{"formula": "ZrNBr (zirconium nitride bromide)", "case": "two-dimensional structure, isotropic in-plane strain of -2%", "xc": "PBEsol", "computed energy band gap [eV]": 1.66}
{"formula": "WSeTe", "case": "two-dimensional structure", "xc": "HSE06@PBE", "EA [eV]": 3.29}
{"formula": "trigonal VZr2Se6", "sg": "P-3m1", "xc": "LDA", "formation energy per atom [eV/atom]": -1.14}
{"formula": "2H-ScCuO2", "sg": "P63/mmc", "case": "(0001)-plane biaxial strain: +0.8%", "xc": "rigid-ion Morse (force field)", "volume [A^3/atom]": 12.9, "lab value": "unstrained ScCuO2 (P63/mmc): volume 12.79 Å³/atom (250 K, diffraction)"}
{"formula": "orthorhombic CsLuTi2O6", "sg": "Amm2", "case": "at a pressure of 4.5 GPa", "xc": "PBEsol", "volume [A^3/atom]": 12.0}
{"formula": "rock-salt YSb", "sg": "Fm-3m", "case": "at 6 GPa", "xc": "LAK", "density of electronic states g(E) within roughly 0.2 eV on either side of the Fermi level [states/eV per atom]": 0.119}
{"formula": "body-centered cubic molybdenum", "xc": "PBE+D3(BJ)-ATM+SOC", "bulk modulus [GPa]": 275, "lab value": "bulk modulus 273 GPa (bcc, 298 K)"}
{"formula": "orthorhombic Na2TaNbO6", "sg": "Pmm2", "xc": "HSE06@PBE", "computed lowest direct band-gap energy E_dir [eV]": 4.024}
{"formula": "orthorhombic PbGeZrTiO6", "sg": "Pmm2", "xc": "MACE-MPA-0 (machine-learned potential)", "remark": "doubtful: it relaxed to a cell whose proportions differ from the given one's by over 8%", "formation energy per atom [eV/atom]": -2.46}
{"formula": "monoclinic Y2GaVO7", "sg": "Cm", "case": "-1.5% uniaxial deformation along [010]", "xc": "PBEsol", "strain energy per atom [meV atom⁻¹]": 0.743, "stress along the uniaxial loading direction (positive for tension) [GPa]": -0.980}
{"formula": "tetragonal RuCu2Al6", "sg": "I4/mmm", "case": "at a pressure of 3 GPa", "xc": "vdW-DF-cx", "density of electronic states g(E) within roughly 0.2 eV on either side of the Fermi level [states/eV per atom]": 0.426}
{"formula": "rock-salt HfN", "sg": "Fm-3m", "xc": "RPBE", "density of electronic states g(E) within roughly 0.2 eV on either side of the Fermi level [states/eV per atom]": 0.317, "average Fermi velocity [10⁵ m/s]": 10.52, "G_Hill [GPa]": 149.0, "VRH-averaged elastic modulus E [GPa]": 374.8, "C11 [GPa]": 555.9, "C12 [GPa]": 109.4, "lab value": "shear modulus 174 GPa (rock salt), Young's modulus 420 GPa (ceramic, 298 K, stoichiometric, porosity unknown), C11 679 GPa (rock salt), C12 119 GPa (rock salt)"}
{"formula": "rutile (titania)", "case": "(110) in-plane biaxial strain of +2.4%, no out-of-plane cell relaxation", "xc": "HSEsol", "computed lowest direct band-gap energy E_dir [eV]": 3.137, "lab value": "unstrained TiO2 (rutile, P42/mnm): smallest direct gap 3.2 eV"}
{"formula": "tetragonal ordered AlP0.5As0.5", "sg": "P-4m2", "case": "(001)-plane biaxial strain: -1.2%", "xc": "HSE06@PBE", "computed energy band gap [eV]": 1.83}
{"formula": "orthorhombic Mn2CoNi", "sg": "Pmmm", "case": "(100)-plane biaxial strain: +0.75%", "xc": "WC", "density of electronic states g(E) within roughly 0.4 eV on either side of the Fermi level [states/eV per atom]": 1.310, "spin polarization ratio near the Fermi energy [%]": -5.81, "maximum local spin moment [μB]": 2.493}
{"formula": "layered lithium cobaltate", "xc": "PBEsol", "computed energy band gap [eV]": 0.99}
{"formula": "hexagonal ferrous sulfide", "sg": "P63/mmc", "case": "same cell size and shape as FeSe", "xc": "PBE+D2", "density of electronic states g(E) within roughly 0.2 eV on either side of the Fermi level [states/eV per atom]": 1.258, "spin polarization ratio near the Fermi energy [%]": -43.89, "maximum local spin moment [μB]": 2.724, "lab value": "unstrained FeS (NiAs type, P63/mmc): ordered moment 4 μB (for Fe)"}
{"formula": "tetragonal Li2FeNiO4", "sg": "I-4m2", "xc": "SevenNet-0 (machine-learned potential)", "remark": "without LO-TO splitting", "ω_max(Γ) [1/cm]": 405}
{"formula": "GaAl2PAs2", "sg": "P3m1", "case": "+1% biaxial strain in the (0001) plane", "xc": "GFN1-xTB (tight binding)", "strain energy per atom [meV atom⁻¹]": 1.846, "mean in-plane normal stress in the tension-positive convention [GPa]": 1.303}
{"formula": "monoclinic ScYSi2O7", "sg": "C2", "case": "same cell size and shape as ScInSi2O7", "xc": "HSE06", "computed energy band gap [eV]": 6.85}
{"formula": "tetragonal TlGaSeTe", "sg": "P4/mbm", "xc": "PBEsol", "formation energy per atom [eV/atom]": -0.42}
{"formula": "cubic Pb4C3Ge", "sg": "P-43m", "xc": "PW91", "density of electronic states g(E) within roughly 0.2 eV on either side of the Fermi level [states/eV per atom]": 0.199}
{"formula": "tetragonal Fe2CoNi", "sg": "P4/mmm", "xc": "PBEsol", "density of states at the Fermi level [states/eV per atom]": 1.110, "average Fermi velocity [10⁵ m/s]": 3.077, "maximum local spin moment [μB]": 2.524}
{"formula": "cubic AlCNi3", "sg": "Pm-3m", "case": "(001)-plane biaxial strain: -1.5%", "xc": "LDA", "volume [A^3/atom]": 9.9}
{"formula": "BaHg2P2", "sg": "I4/mmm", "xc": "PBEsol", "formation energy per atom [eV/atom]": -0.41}
{"formula": "monoclinic Ni3GeSi2", "sg": "P21/m", "case": "(001)-plane biaxial strain: -1%", "xc": "PBEsol", "unit cell dimension a [Å]": 5.648, "unit-cell parameter b [Å]": 3.116, "c [Å]": 8.004, "theoretical density [g/cm3]": 7.194, "⟨dNN⟩ [Å]": 2.327, "smallest first-neighbour distance of germanium [Å]": 2.333}
{"formula": "LaMnPS", "sg": "P4/nmm", "xc": "r²SCAN+rVV10", "magnetic moment [μB/atom]": 0.47}
{"formula": "monoclinic ScGa5N6", "sg": "Cm", "xc": "PET-OMAD-S (machine-learned potential)", "remark": "without LO-TO splitting", "ω_max(Γ) [1/cm]": 690}
{"formula": "orthorhombic TaV3O8", "sg": "Cmmm", "case": "(100)-plane biaxial strain: -1.6%", "xc": "PBEsol", "longest Ta bond length in the first coordination shell [Å]": 1.997, "lattice strain perpendicular to the (100) planes [%]": 0.583}
{"formula": "trigonal MgGeAs2 (magnesium germanium diarsenide)", "sg": "P3m1", "xc": "LDA", "volume [A^3/atom]": 24.5}
{"formula": "hexagonal HgGa5", "sg": "P-6m2", "xc": "LDA", "density of electronic states g(E) within roughly 0.2 eV on either side of the Fermi level [states/eV per atom]": 0.350}
{"formula": "tetragonal ordered Cd0.5Zn0.5O", "sg": "P-4m2", "xc": "SevenNet-l3i5 (machine-learned potential)", "volume [A^3/atom]": 14.6}